Calculated properties

tetragonal Cu2ScO4 [I4_1/a]
functional: DFT (r2SCAN)
length of lattice vector a: 5.430 Å
c-axis length: 9.354 Å
volumetric mass density: 5.684 g/cm3
mean nearest-neighbour (NN) spacing: 1.911 Å
mean Sc–neighbor distance (8 nearest neighbors): 2.249 Å

cubic CuNiTe [F-43m], at 15 GPa
functional: DFT (r2SCAN)
length of lattice vector a: 5.630 Å
volumetric mass density: 9.297 g/cm3
mean nearest-neighbour (NN) spacing: 2.438 Å
shortest Te–neighbor distance in the first coordination shell: 2.438 Å
longest center-to-vertex distance in the Te coordination polyhedron: 2.438 Å
volume change: -9.710 %

trigonal rubidium tellurite (Rb2TeO3) [P321], +0.75% biaxial strain in the (0001) plane
functional: hybrid DFT (HSE06)
length of lattice vector a: 6.615 Å
c-axis length: 7.560 Å
volumetric mass density: 4.017 g/cm3
mean nearest-neighbour (NN) spacing: 2.224 Å
shortest Rb–neighbor distance in the first coordination shell: 2.868 Å
longest center-to-vertex distance in the Rb coordination polyhedron: 3.214 Å

monoclinic Ag6AsPS8 [Pm], -1.6% uniaxial strain along [100]
functional: hybrid DFT (HSE06)
length of lattice vector a: 6.521 Å
b-axis length: 7.866 Å
c-axis length: 6.984 Å
volumetric mass density: 4.679 g/cm3
mean nearest-neighbour (NN) spacing: 2.277 Å
shortest S–neighbor distance in the first coordination shell: 2.047 Å

NaBa4AgC2O10 [I-42m], at 12 GPa
functional: DFT (r2SCAN)
length of lattice vector a: 5.728 Å
c-axis length: 14.62 Å
volumetric mass density: 5.984 g/cm3
mean nearest-neighbour (NN) spacing: 1.815 Å
mean distance between the silver site and the 4 closest atoms: 1.938 Å

Cd3In2GaP3Se3 [Cm], +0.8% biaxial strain in the (010) plane
functional: hybrid DFT (HSE06)
length of lattice vector a: 7.265 Å
b-axis length: 12.42 Å
c-axis length: 7.426 Å
volumetric mass density: 5.068 g/cm3
mean nearest-neighbour (NN) spacing: 2.518 Å
shortest P–neighbor distance in the first coordination shell: 2.395 Å

cubic InPd2Gd [Fm-3m]
functional: DFT (PBEsol)
length of lattice vector a: 6.730 Å
volumetric mass density: 10.57 g/cm3
mean nearest-neighbour (NN) spacing: 2.914 Å
shortest In–neighbor distance in the first coordination shell: 2.914 Å
longest center-to-vertex distance in the In coordination polyhedron: 2.914 Å
observed: a = 6.756 Å (diffraction)

monoclinic Tl3Ca3SeS2Cl3 [Cm], +2% uniaxial strain along [100]
functional: r²SCAN+rVV10
length of lattice vector a: 7.201 Å
b-axis length: 12.17 Å
c-axis length: 8.114 Å
volumetric mass density: 4.808 g/cm3
mean nearest-neighbour (NN) spacing: 2.847 Å
shortest Se–neighbor distance in the first coordination shell: 2.911 Å

D019 Ir3Mo, -1.2% biaxial strain in the (11-20) plane
functional: DFT (r2SCAN)
length of lattice vector a: 5.466 Å
c-axis length: 4.334 Å
volumetric mass density: 19.72 g/cm3
mean nearest-neighbour (NN) spacing: 2.679 Å
shortest Mo–neighbor distance in the first coordination shell: 2.680 Å
longest center-to-vertex distance in the Mo coordination polyhedron: 2.775 Å
observed: unstrained Ir3Mo (P63/mmc): a = 5.487, c = 4.385 Å (polycrystal, X-ray powder diffraction)

trigonal Bi2Mn2Ca [P-3m1]
functional: DFT (r2SCAN)
remark: not the ground state
length of lattice vector a: 4.674 Å
c-axis length: 7.666 Å
volumetric mass density: 6.503 g/cm3
mean nearest-neighbour (NN) spacing: 2.958 Å
observed: a = 4.636, c = 7.635 Å (hexagonal Ce2SO2-type, single crystal, x-ray diffraction)

monoclinic HgCdSe2 [Cm], -1.5% biaxial strain in the (001) plane
functional: DFT (r2SCAN)
length of lattice vector a: 15.85 Å
b-axis length: 4.295 Å
c-axis length: 7.604 Å
volumetric mass density: 6.771 g/cm3
mean nearest-neighbour (NN) spacing: 2.651 Å
shortest Cd–neighbor distance in the first coordination shell: 2.644 Å

TeF6 [Im-3m], at 8 GPa
functional: HSE06+D3
length of lattice vector a: 5.814 Å
volumetric mass density: 4.082 g/cm3
mean nearest-neighbour (NN) spacing: 1.807 Å
mean distance between the tellurium site and the 6 closest atoms: 1.807 Å
observed: TeF6 (phase not stated) at ambient pressure: density = 4.006 g/cm³ (82 K)

monoclinic AlZnCu4 [C2/m], +1.5% biaxial strain in the (100) plane
functional: DFT (PBEsol)
length of lattice vector a: 8.192 Å
b-axis length: 3.530 Å
c-axis length: 5.411 Å
volumetric mass density: 7.791 g/cm3
mean nearest-neighbour (NN) spacing: 2.563 Å
shortest Zn–neighbor distance in the first coordination shell: 2.569 Å

Al [Fm-3m]
functional: DFT (r2SCAN)
length of lattice vector a: 3.994 Å
volumetric mass density: 2.812 g/cm3
mean nearest-neighbour (NN) spacing: 2.824 Å
shortest Al–neighbor distance in the first coordination shell: 2.824 Å
longest center-to-vertex distance in the Al coordination polyhedron: 2.824 Å
observed: a = 4.05 Å, density = 2.71 g/cm³ (rolled)

hexagonal AuAgNa2Te2 [P-6m2]
functional: DFT (r2SCAN)
length of lattice vector a: 4.702 Å
c-axis length: 8.335 Å
volumetric mass density: 6.307 g/cm3
mean nearest-neighbour (NN) spacing: 2.949 Å

tetragonal InZr4 [I4/m]
functional: DFT (r2SCAN)
length of lattice vector a: 7.242 Å
c-axis length: 4.343 Å
volumetric mass density: 6.995 g/cm3
mean nearest-neighbour (NN) spacing: 3.083 Å
mean In–neighbor distance (12 nearest neighbors): 3.186 Å

CuAu-ordered CuInS2 [P-4m2]
functional: DFT (r2SCAN)
length of lattice vector a: 3.932 Å
c-axis length: 5.488 Å
volumetric mass density: 4.745 g/cm3
mean nearest-neighbour (NN) spacing: 2.357 Å
observed: a = 3.932, c = 5.498 Å (single crystal, single-crystal X-ray diffraction); CuInS2 (chalcopyrite, I-42d): density = 4.75 g/cm³

chalcopyrite ZnSnN2 [I-42d], at 7.5 GPa
functional: hybrid DFT (HSE06)
length of lattice vector a: 4.671 Å
c-axis length: 9.446 Å
volumetric mass density: 6.835 g/cm3
mean nearest-neighbour (NN) spacing: 2.027 Å
shortest Sn–neighbor distance in the first coordination shell: 2.036 Å
longest center-to-vertex distance in the Sn coordination polyhedron: 2.036 Å

orthorhombic LiSi2P3 [Imm2]
functional: DFT (r2SCAN)
length of lattice vector a: 3.667 Å
b-axis length: 11.26 Å
c-axis length: 5.519 Å
volumetric mass density: 2.274 g/cm3
mean nearest-neighbour (NN) spacing: 2.250 Å

monoclinic WMoSc2Mg2O8 [C2/m], at 10 GPa
functional: hybrid DFT (HSE06)
remark: not the ground state
length of lattice vector a: 10.41 Å
b-axis length: 6.223 Å
c-axis length: 5.676 Å
volumetric mass density: 5.869 g/cm3
mean nearest-neighbour (NN) spacing: 1.969 Å
shortest Mg–neighbor distance in the first coordination shell: 1.916 Å

tetragonal Al7GaSr2 [P-4m2]
functional: DFT (PBEsol)
length of lattice vector a: 4.419 Å
c-axis length: 11.08 Å
volumetric mass density: 3.329 g/cm3
mean nearest-neighbour (NN) spacing: 2.775 Å

orthorhombic La2SeO5 [Aem2], at 8 GPa
functional: DFT (r2SCAN)
length of lattice vector a: 10.80 Å
b-axis length: 16.13 Å
c-axis length: 5.572 Å
volumetric mass density: 5.977 g/cm3
mean nearest-neighbour (NN) spacing: 1.963 Å
shortest O–neighbor distance in the first coordination shell: 1.679 Å

rhombohedral Sn2Ge2SSe3 [R3m], -0.75% uniaxial strain along [11-20]
functional: DFT (r2SCAN)
length of lattice vector a: 4.017 Å
c-axis length: 43.75 Å
volumetric mass density: 5.336 g/cm3
mean nearest-neighbour (NN) spacing: 2.695 Å
shortest Sn–neighbor distance in the first coordination shell: 2.692 Å
longest center-to-vertex distance in the Sn coordination polyhedron: 3.349 Å

half-Heusler PtMgSb
functional: DFT (r2SCAN)
length of lattice vector a: 6.288 Å
volumetric mass density: 9.113 g/cm3
mean nearest-neighbour (NN) spacing: 2.723 Å
mean Mg–neighbor distance (4 nearest neighbors): 2.723 Å
observed: a = 6.263 Å (filled zincblende type)

orthorhombic PdPtFe2 [Cmmm]
functional: DFT (PBEsol)
length of lattice vector a: 5.357 Å
b-axis length: 7.416 Å
c-axis length: 2.677 Å
volumetric mass density: 12.90 g/cm3
mean nearest-neighbour (NN) spacing: 2.650 Å

W3MoS3Se5 [P3m1]
functional: r²SCAN+D3(BJ)
length of lattice vector a: 3.247 Å
c-axis length: 25.64 Å
volumetric mass density: 8.076 g/cm3
mean nearest-neighbour (NN) spacing: 2.467 Å
shortest W–neighbor distance in the first coordination shell: 2.415 Å
longest center-to-vertex distance in the W coordination polyhedron: 2.525 Å

orthorhombic RuWV4 [Cmmm]
functional: DFT (r2SCAN)
length of lattice vector a: 4.245 Å
b-axis length: 9.041 Å
c-axis length: 4.248 Å
volumetric mass density: 9.954 g/cm3
mean nearest-neighbour (NN) spacing: 2.597 Å

tetragonal Ga4Co3Mn [P4/mmm], +3% uniaxial strain along [001]
functional: DFT (r2SCAN)
length of lattice vector a: 2.842 Å
c-axis length: 12.04 Å
volumetric mass density: 8.714 g/cm3
mean nearest-neighbour (NN) spacing: 2.488 Å
shortest Ga–neighbor distance in the first coordination shell: 2.462 Å
longest center-to-vertex distance in the Ga coordination polyhedron: 2.856 Å

La3LuAg4O4 [I4mm]
functional: DFT (r2SCAN)
length of lattice vector a: 5.621 Å
c-axis length: 15.43 Å
volumetric mass density: 7.405 g/cm3
mean nearest-neighbour (NN) spacing: 2.475 Å

β1-Cu3Al [Fm-3m], -1.5% uniaxial strain along [111]
functional: DFT (r2SCAN)
length of lattice vector a: 5.764 Å
volumetric mass density: 7.551 g/cm3
mean nearest-neighbour (NN) spacing: 2.466 Å
shortest Cu–neighbor distance in the first coordination shell: 2.466 Å
longest center-to-vertex distance in the Cu coordination polyhedron: 2.506 Å
strain averaged over the two transverse directions: 0.265 %
observed: unstrained Cu3Al (β1, Fm-3m): a = 5.84 Å (unstable phase, about 300 C)

cubic GaAuCa2 [Fm-3m]
functional: DFT (r2SCAN)
length of lattice vector a: 7.254 Å
volumetric mass density: 6.035 g/cm3
mean nearest-neighbour (NN) spacing: 3.141 Å

MgCd2SeTe2 [P3m1]
functional: DFT (PBEsol)
length of lattice vector a: 4.475 Å
c-axis length: 10.92 Å
volumetric mass density: 5.114 g/cm3
mean nearest-neighbour (NN) spacing: 2.716 Å